* Si3C2Ge (P1), In substituting for Si (site 1 of 6), 1 in 12: GGA-PBEsol (remark: doubtful: two programs disagree under PBEsol) substitution energy 2.08 eV
* K2Li3Br5 (#12), neutral Br vacancy (site 2 of 3), 30-atom host supercell: GGA-PBEsol mean outward shift of the defect site's first shell of neighbours -0.075 Å, largest shift of a host atom 0.195 Å
* In2Al3Sb5 (#119), (100) facet, 6.7 Å slab: r²SCAN+SOC (remark: doubtful: it includes the strain energy of another functional's geometry) surface energy 0.59 J/m²
* MgV2Cl6 (#12), freestanding sheet, thickness of 2 layers: HSE06+D3(BJ) (remark: not the ground state) mean electron effective mass 0.88 electron masses
* bismuth triselenide (Bi2Se3) (#167), (0001) facet, 9.7 Å slab: MS-PBEl electron affinity 3.80 eV
* Ta7Nb (I4/mmm): GGA-PBEsol density of states within about 0.2 eV of the Fermi level 1.347 states/eV per atom
* Sc5PtIn4 (P4/mmm), (101) surface, 9.6 Å film: GGA-PBEsol density of states within about 0.2 eV of the Fermi level 0.919 states/eV per atom
* Y2ScIn3Se6 (C2/m), Ca substituting for Y, 1 in 6: MACE-MPA-0 (machine-learned potential) substitution energy 0.62 eV
* Cd2Zn3S2Se3 (#160), (11-20) facet, 6.0 Å slab: BEEF-vdW (remark: doubtful: it includes the strain energy of another functional's geometry) surface energy 0.36 J/m²
* Co4Ni3 (#176), (0001) facet, 5.9 Å slab: HSEsol calculated band gap 0.00 eV
* 1T-vanadium(IV) sulfide (#164), Sc substitutional on vanadium, substitution level 1/9: r2SCAN meta-GGA (remark: doubtful: it includes the strain energy of another functional's geometry) substitution energy -1.36 eV
* Li7TaO6 (R3), Se substituting for O (6-fold site), 1 in 24: GGA-PBEsol (remark: doubtful: the cell isn't fully relaxed) substitution energy 4.23 eV
* SnGe4C (#119): rMS-RPBEl calculated band gap 0.00 eV
* MgPb2SnSe4 (#12), (010) facet, 10.4 Å slab: HSE06 hybrid DFT calculated band gap 0.71 eV
* Fr2MnCl4 (#139), Se substitutional on Cl (next to 2 Mn), substitution level 1/16: r2SCAN meta-GGA (remark: doubtful) net spin moment of the cell 0.000 μB, largest spin moment on one atom 4.467 μB
* Mg5Bi, (10-10) thin film, ~8 Å thick ({11-20} of the parent hexagonal lattice), outermost Mg replaced by Al: HSEsol calculated band gap 0.00 eV
* AlZrTaO6 (#102): r2SCAN meta-GGA formation energy -3.33 eV per atom
* Sc2FeSiGe (#12): r2SCAN meta-GGA mean distance from Fe to its 4 nearest neighbours 2.316 Å
* ZrSnSe4 (#36), freestanding sheet, thickness of 3 layers: r²SCAN+D3(BJ) ionization potential 5.04 eV
* Ga5Al3AsSb7 (Pmm2), neutral Ga-on-Al antisite (site 3 of 3), 32-atom cell: r²SCAN+D4 calculated widest gap near the Fermi level 0.610 eV, calculated gap between filled and empty levels 0.610 eV
* Sr2Ir3AgGa4 (#21), Hg substitutional on Ga (site 3 of 3), substitution level 1/12: GGA-PBEsol density of states within about 0.4 eV of the Fermi level 0.456 states/eV per atom
* GaAlSeS (#156): rVV10 formation energy -0.78 eV per atom
* pyrite-type GeN2, O substitutional on N, substitution level 1/16: mBEEF (remark: doubtful: it includes the strain energy of another functional's geometry) substitution energy -0.99 eV
* HP3-silicon(IV) sulfide, Se substitutional on Si, substitution level 1/8: HSE03 (remark: doubtful) calculated widest gap near the Fermi level 1.213 eV
* Sc4RuAg3 (#123): GGA-PBEsol (remark: without LO-TO splitting) highest zone-center phonon frequency 295 cm⁻¹
* Pb3ZnSTe2Se (#6): GGA-PBEsol bulk modulus 32 GPa
* Ra2BiSb3O12 (C2): GGA-PBEsol volume 16.7 Å³ per atom
* KCdSbCl6 (#149), (11-20) facet, 6.8 Å slab: N12 (remark: doubtful: it includes the strain energy of another functional's geometry) surface energy 0.05 J/m²
* disodium peroxide (NaO) (#64): MACE-MPA-0 (machine-learned potential) volume 13.9 Å³ per atom [experimental value: NaO (P-62m): volume 12.48 Å³/atom (diffraction)]
* CaRh2GaGe (#129): HSE06 hybrid DFT calculated band gap 0.00 eV
* calcium metavanadate (CaV2O6) (#12), C substitutional on O (site 3 of 3), substitution level 1/18: HSE06 hybrid DFT (remark: doubtful: differences from other cells or methods may come from unequal k-meshes, smearings or other settings) largest spin moment on one atom 0.916 μB
* Ti2In (#194), (11-20) facet, 9.4 Å slab: HSE06 hybrid DFT calculated band gap 0.00 eV